According to GGA-PBEsol, rhombohedral IrCo [R-3m] (+2.4% [0001] uniaxial strain) has a lattice parameter a of 2.623 Å, a c of 12.76 Å, a density of 16.46 g/cm³, a mean nearest-neighbour distance of 2.610 Å, a minimum first-shell distance around Ir of 2.610 Å and a longest Ir–neighbour distance in the first coordination sphere of 2.623 Å.
According to HSE, trigonal Al<sub>2</sub>PAs [P3m1] has a calculated minimum direct energy gap of 2.615 eV.
According to PET-OMat-S (machine-learned potential), monoclinic AlAgCu<sub>2</sub> [P2/m] has a formation energy from the elements of -0.04 eV atom⁻¹.
According to PW91, 1H-CaAlSi [P-6m2] has a calculated bandgap of 0.00 eV. Measurements on it find a band gap of 0 eV (a metal, no gap).
According to PET-OMat-S (machine-learned potential), hexagonal Cd<sub>3</sub>SeTe<sub>2</sub> [P-6m2] has a formation energy from the elements of -0.29 eV atom⁻¹.
At the PET-OMat-S (machine-learned potential) level, orthorhombic InAlAsP [Pmm2] (lattice parameters set to InGaAsP values) shows a Hill-averaged shear modulus G<sub>H</sub> of 34.27 GPa and a Hill Young's modulus E<sub>H</sub> of 86.43 GPa.
According to r²SCAN, cubic Nb [Im-3m] has an elastic stiffness c44 of 16.63 GPa, a Voigt-Reuss-Hill Poisson ratio ν<sub>VRH</sub> of 0.424, a polycrystalline longitudinal sound velocity of 5.015 km/s, a transverse sound velocity v<sub>t</sub> of the polycrystalline aggregate of 1.820 km/s and a θ<sub>D</sub> from the mean sound velocity of 235.1 K. Experimentally, it has a C44 of 29.3 GPa (single crystal, 298 K), a Poisson's ratio of 0.397 (bcc, 298 K), a longitudinal speed of sound of 5068 m/s, or 5.068 km/s (293 K), a transverse speed of sound of 2092 m/s (293 K) and a Debye temperature of 275 K (bcc, calorimetric, approximate).
At the GGA-PBE level, Cd₄SSeTe₂ [Pm, No. 6] shows a lattice parameter a of 7.767 Å, a lattice parameter b of 4.487 Å, a c of 7.775 Å, a density of 5.301 g/cm³, a mean nearest-neighbour distance of 2.675 Å and an angle between the a and c axes of the conventional cell of 109.4 °.
According to GGA-PBEsol, rock salt RbH [Fm-3m] has a Hill-averaged shear modulus G<sub>H</sub> of 9.12 GPa, a Hill Young's modulus E<sub>H</sub> of 22.00 GPa, an elastic stiffness c11 of 28.19 GPa, an elastic stiffness c12 of 4.58 GPa and an elastic stiffness c44 of 7.67 GPa.
At the GGA-PBEsol level, cubic Ta<sub>3</sub>Mg [Pm-3n] (remark: without LO-TO splitting) shows a highest optical phonon frequency at Γ of 321 cm^-1.
At the GGA-PBE level, tetragonal CaSrTi<sub>2</sub>O<sub>6</sub> [P4/mmm] (lattice parameters set to PbSrTi<sub>2</sub>O<sub>6</sub> values) shows a mean nearest-neighbour distance of 2.131 Å and an average nearest-neighbor distance at the 12-coordinate Ca site of 2.774 Å.
According to PET-OMat-S (machine-learned potential), Cs2AgInBr6 [P4/mmm] has a volume of 36.0 Å³ per atom.
According to MACE-MPA-0 (machine-learned potential), Pb3Ge3Si4 [Imm2] (remark: doubtful: it relaxed to a cell whose proportions differ from the given one's by over 8%) has a formation energy from the elements of 0.23 eV atom⁻¹.
According to GGA-PBEsol, CuPt-type InGaP<sub>2</sub> (pressurized to 1 GPa) (remark: without LO-TO splitting) has a highest optical phonon frequency at Γ of 358 cm^-1. When InGaP2 (alloy, F-43m) at ambient pressure is measured, the highest zone-centre phonon is 372 cm⁻¹ (infrared transmission).
At the GGA-PBE level, rhombohedral Na<sub>4</sub>CrPtF<sub>12</sub> [R-3m] shows a magnetization M of 0.11 μ_B/atom.
According to GGA-PBEsol, WO3 [Pm-3m] (+1% biaxial strain in the (001) plane, other dimensions held) (remark: doubtful) has an average electron effective mass of 0.23 mₑ. When unstrained WO3 (P21/c) is measured, the electron mass is 0.9 m_e (298 K, approximate value).
At the LDA level, rhombohedral NaLiTaVO<sub>6</sub> [R3] ((11-20) in-plane biaxial strain of -1.2%) shows a c of 13.19 Å, a density of 5.887 g/cm³, a mean nearest-neighbour distance of 1.870 Å, a minimum first-shell distance around V of 1.728 Å, a longest V–neighbour distance in the first coordination sphere of 1.756 Å and a strain perpendicular to the (11-20) plane of 1.014 %.
According to MACE-MPA-0 (machine-learned potential), trigonal InGa<sub>2</sub>BP<sub>4</sub> [P3m1] has a formation energy from the elements of -0.09 eV atom⁻¹.
According to HSEsol, PbSn4S2Te3 [I4mm] has a calculated bandgap of 0.29 eV.
At the GGA-PBEsol level, trigonal HfMoN<sub>2</sub> [P-3m1] (remark: doubtful) shows an average v<sub>F</sub> of 3.477 10⁵ m/s.
According to GGA-PBEsol, monoclinic Hf<sub>2</sub>ZrCN<sub>2</sub> [C2] (remark: doubtful: it includes the strain energy of another functional's geometry) has a formation energy from the elements of -1.65 eV atom⁻¹.
According to PET-OMAD-S (machine-learned potential), Pb2CGe [P-4m2] has a lowest optical-branch frequency at the BZ center (negative for an imaginary mode) of 20.91 cm^-1.
At the optB86b-vdW level, BaCaTi2O6 [P4/mmm] shows a calculated bandgap of 1.81 eV.
At the WC level, cubic BaTiO3 [Pm-3m] (+2% biaxial strain in the (001) plane, other dimensions held) shows an E<sub>strained</sub> − E<sub>unstrained</sub> of 12.78 meV/atom and a mean biaxial stress (tension positive) of 7.692 GPa.
According to GGA-PBE, monoclinic Sn<sub>4</sub>Ge<sub>3</sub> [C2/m] (pressurized to 4 GPa) has a volume of 23.8 Å³ per atom.
At the SevenNet-l3i5 (machine-learned potential) level, hexagonal FeSn (remark: not the ground state) shows a formation energy from the elements of -0.04 eV atom⁻¹.
At the GGA-PBEsol level, cubic Hf<sub>3</sub>N<sub>4</sub> [Fd-3m] (remark: doubtful) shows an average electronic part of the relative permittivity of 9.500 and a direction-averaged n(0) of 3.082.
At the GGA-PBEsol level, hexagonal Cr<sub>2</sub>CN [P-6m2] shows an average DOS within approximately ±0.2 eV of the Fermi level of 0.486 states/eV per atom.
At the r²SCAN level, cubic TaAl<sub>2</sub> [Fm-3m] shows a volume of 20.3 Å³ per atom.
According to SevenNet-0 (machine-learned potential), cubic Ba<sub>2</sub>AlNbO<sub>6</sub> [Fm-3m] has a volume of 13.2 Å³ per atom.
According to GGA-PBE, rhombohedral WNbCSi [R3m] has an average DOS within approximately ±0.2 eV of the Fermi level of 0.777 states/eV per atom and an average v<sub>F</sub> of 3.948 10⁵ m/s.
According to GGA-PBE, monoclinic Ga<sub>8</sub>PAs<sub>7</sub> [Cm] (shear strain of +1.8% between the [001] and [010] directions) has an E<sub>strained</sub> − E<sub>unstrained</sub> of 1.059 meV/atom and a shear stress τ of 0.808 GPa.